Calculated properties

Mo₁₅O₄₈SbY₁₆ in P-1
functional: r²SCAN+U
mean atomic volume: 12.5 Å^3/atom

zinc indium telluride (Zn₅In₂Te₈) in I-4m2
functional: r2SCAN meta-GGA
mean atomic volume: 31.2 Å^3/atom

MgCdTeSe in R3m
functional: r2SCAN meta-GGA
net magnetization: 0.00 μ_B/atom

ordered GaSe₀.₅S₀.₅ in P-3m1
functional: r²SCAN+D4
B0: 33 GPa

Pd5Se4 in P21/c, (10-2) surface
functional: r2SCAN meta-GGA
remark: on (10−2), O next to Pd, H to Se
r2SCAN E_act for H₂O_ads dissociation: 1.69 eV
DFT-r2SCAN reaction barrier for H₂O dissociation starting from the free molecule and clean surface: 1.22 eV
r2SCAN dissociative adsorption energy of H₂O (adjacent fragments): 1.10 eV
transition-state energy ETS for dissociative adsorption of H₂O (r²SCAN): 1.216 eV

sodium bismuth sulfide in R-3m, (21-34) facet
functional: r2SCAN meta-GGA
surface energy γ: 0.38 J m⁻²

Zn2InSb5 in Cm
functional: r²SCAN+rVV10
net magnetization: 0.00 μ_B/atom

Ag3InGa2Se6 in I-4, V on Ag's site
functional: the study of a defect (r²SCAN+rVV10, against HSE06's band edges)
defect formation energy E_f (EF at midgap, most favorable chemical potentials): 1.17 eV

RaHfO3 in Pm-3m
functional: r2SCAN meta-GGA
mean atomic volume: 15.0 Å^3/atom

titanium niobium oxide (Ti₇NbO₁₆) in Immm
functional: r²SCANh
net magnetization: 0.02 μ_B/atom

mercury cadmium sulfide (HgCd₂S₃) in Cc, (010) facet
functional: r²SCAN+rVV10
surface energy γ: 0.47 J m⁻²

Hf₂TaMn₃ intermetallic in P-3m1
functional: r2SCAN meta-GGA
E_f: 0.00 eV/atom

strontium bismuth telluride (Sr₄Bi₂Te) in I-42d
functional: r²SCAN+rVV10
E_f: -1.41 eV/atom

lanthanum yttrium bismuth oxide (LaY₁₇Bi₆O₃₆) in P1, (210) facet
functional: r2SCAN meta-GGA
remark: may be polar
surface energy γ: 1.09 J m⁻²

Fe₄Ni intermetallic in Fmmm
functional: r²SCAN+rVV10
maximum magnetic moment on an individual atom: 2.83 μB
spontaneous magnetization: 2.33 T
absolute spin polarisation at the Fermi level: 66 %
FM stabilisation energy against the most favourable competing order: 36 meV per magnetic atom
experimental value: Fe0.8Ni0.2 (alloy): saturation moment per atom 2.22 μB

As₃₂Be₁₆Ge₁₅Zr in P-4
functional: r²SCANh
calculated E_gap: 1.29 eV

lanthanum gallium phosphide (La₂GaP) in Cmcm
functional: r2SCAN meta-GGA
density: 5.48 g/cm³
formation energy with respect to competing phases: 11 meV per atom
cohesive energy of the solid: 4.77 eV/atom
DOS at the Fermi level: 0.55 per eV per atom

BaBiLaO₆Sr in P-1
functional: HSE06 hybrid DFT
calculated E_gap: 3.68 eV

huntite-type Al₃B₄O₁₂Sm
functional: r2SCAN meta-GGA
mean atomic volume: 9.1 Å^3/atom

perovskite calcium stannate, (001) facet
functional: r2SCAN meta-GGA
surface energy γ: 1.39 J m⁻²

calcium copper oxide (CaCu₂O₄) in I4₁/a
functional: r2SCAN meta-GGA
calculated min. direct gap: 1.02 eV

Zr3TaO in Pm-3m, (310) surface
functional: r2SCAN meta-GGA
surface energy γ: 1.99 J m⁻²

titanium telluride (TiTe₅) in Cmcm
functional: r²SCAN+D4
energy cost of exfoliation per unit area (ΔE_exf): 14.38 meV Å⁻²

O₄SbTa in Pnna, (010) facet
functional: r2SCAN meta-GGA
surface energy γ: 0.47 J m⁻²

calcium scandate in Pnma
functional: an estimate of Ce³⁺'s light (r²SCAN+U ΔSCF and a learned potential's force constants)
estimated Ce³⁺ Stokes shift: 0.41 eV
est. emission FWHM per band (Ce³⁺ doublet, 300 K): 261 meV

ordered Ga₀.₇₅Al₀.₂₅N in Pm
functional: G0W0 from r²SCAN
calculated Eg (G0W0): 4.12 eV
experimental value: Ga0.75Al0.25N (alloy, P63mc): band gap 3.95 eV (film, 106 nm, 300 K, spectroscopic ellipsometry)

vanadium monoxide in Pmmn, (010) facet
functional: the study of adsorption in HSE06+D4 (starting from r²SCAN's structures)
HSE06-D4 adsorption energy of CO: -1.24 eV
HSE06-D4 adsorption energy of H₂O: -0.70 eV
HSE06+D4 adsorption energy difference (CO minus H₂O): -0.54 eV

Ge₁₁HfN₁₆ in Pm
functional: r²SCANh
calculated E_gap: 3.46 eV

iridium zinc silicide (Ir₂ZnSi) in P4/mmm, (103) facet
functional: r2SCAN meta-GGA
workfunction: 4.74 eV

zinc beryllium sulfide (ZnBe₂S₃) in Cc
functional: r²SCAN+rVV10
net magnetization: 0.00 μ_B/atom

Cu4ZnP10 in R3m
functional: HSE06 hybrid DFT
calculated min. direct gap: 0.29 eV

magnesium zirconium nitride (MgZr₄N₃) in P6₃/mmc, no spin
functional: r2SCAN meta-GGA
E_f: -1.46 eV/atom